First-principles data

compound & symmetry & case & theory & remark & result & experimental value \\
\hline
YN & P63/mmc & - & r2SCAN & - & mean atomic volume 15.0 Å^3/atom & YN (Fm-3m): volume = 14.50 Å³/atom (diffraction) \\
cubic MgAuAs (100) surface & F4̄3m & - & r2SCAN & - & γ_surf 0.63 J/m² & - \\
trigonal RhTeCl & P3̄m1 & - & r²SCAN+rVV10 & - & heat of formation -0.69 eV per atom & - \\
hexagonal La₃CuAl₅ & P6̄2m & interstitial H (Hᵢ) & r2SCAN & - & H–host binding energy for a single guest atom 0.87 eV; volume occupied by a single inserted H atom -0.8 Å^3; M_tot(host cell + one H atom) − M_tot(host cell) 1.48 Bohr magnetons & - \\
HgCd2F6 & P-3m1 & - & r²SCAN+rVV10 & - & mean atomic volume 13.3 Å^3/atom & - \\
tetragonal CsIr₂P₂ (001) surface & I4/mmm & another cut & r²SCAN+rVV10 & - & γ_surf 0.76 J/m² & - \\
rhombohedral BaOsF₆ & R3̄ & - & r2SCAN & - & calculated direct gap E_g^dir 0.69 eV & - \\
orthorhombic TlBi₂CuS₄ & Cmc2₁ & - & r2SCAN & - & total magnetic moment per atom 0.00 Bohr magnetons per atom & - \\
La3PtGe2 & Pnma & (001) surface & r2SCAN & - & γ_surf 0.99 J/m² & - \\
BaTa2O6 & Fm-3m & - & r2SCAN & - & total magnetic moment per atom 0.00 Bohr magnetons per atom & - \\
Cs3SrSnCl7 & I4mm & - & r²SCAN+rVV10 & - & density 3.25 g/cc; formation energy ΔE_cp relative to the most competing phases 34 meV per atom; atomization energy per atom 3.62 eV per atom & - \\
rhombohedral SnGeO₃ & R3̄ & - & vdW-DF-cx & - & total magnetic moment per atom 0.00 Bohr magnetons per atom & - \\
cubic La₃AlC & Pm3̄m & compare: mixture & BEEF-vdW & - & energy of formation ΔE_f at the BEEF-vdW level -0.194 eV per atom; Bayesian error estimate for the energy of formation (BEEF-vdW) 0.133 eV per atom; spread in the energy relative to the mixture of competing phases 30 meV per atom; fraction of the ensemble in which it is lower in energy than the mixture of competing phases 8 % & - \\
cubic AgSc₄InS₈ & F4̄3m & - & r2SCAN & - & mean atomic volume 22.1 Å^3/atom & - \\
4H-SiC crystal grown in hydrogen (10^−1 bar, 2200 °C, anion share 1) with Al incorporated at 10^18.3 cm⁻³ and then heat-treated at 1200 °C & - & - & r²SCAN & hydrogen from H2 or its compound with the anion, whichever gives it the lower chemical potential & log10 of the free hole concentration p in cm⁻³ 17.67; log10 of the number of compensating elementary charges per cm³ 13.76; μ − μ_sat -1.84 eV & - \\
rhombohedral Y₆H₈Se₅ & R3m & - & r²SCAN+rVV10 & - & total magnetic moment per atom 0.00 Bohr magnetons per atom & - \\
trigonal BiTeI & P3m1 & - & r²SCAN+rVV10 & - & mean atomic volume 38.4 Å^3/atom & - \\
monoclinic Sr₂AlH₄I₃ & P2₁ & - & PBEsol, at the ground state's structure & - & predicted Ce³⁺ 5d level position below the host CBM 1.83 eV & - \\
ThP2 & P21/m & (111) surface & r²SCAN+rVV10 & perhaps lowered by a distortion & γ_surf 1.00 J/m² & - \\
tetragonal GdPd₃P (001) surface & P4/nmm & - & RPBE & - & activation barrier E_a for N₂(ads) dissociation calculated with the RPBE functional 2.80 eV; RPBE activation energy for N₂ dissociation from the gas phase 2.56 eV; RPBE energy of N₂ fragments coadsorbed on neighboring sites 2.29 eV; DFT-RPBE transition state energy for dissociative chemisorption of N₂ 2.56 eV; RPBE molecular adsorption energy of N₂ -0.25 eV & - \\
Li4MgTe3 & Ibca & interstitial H & r²SCAN, against HSE06's band edges & - & donor energy level below the bottom of the conduction band 1.96 eV; acceptor CTL w.r.t. VBM 1.37 eV; distance of the deepest charge transition level from the closer band edge 1.37 eV & - \\
trigonal NbIO₆ & P312 & - & HSE06 & - & calculated direct gap E_g^dir 3.14 eV & - \\
monoclinic Rh₃PbGe₂ & P2₁/c & - & PBEsol & - & total magnetic moment per atom 0.00 Bohr magnetons per atom & - \\
PbI2 & R3m & - & r²SCAN+rVV10 & - & calculated band-gap energy 2.48 eV & PbI2 (hexagonal, P-3m1): band gap = 2.57 eV \\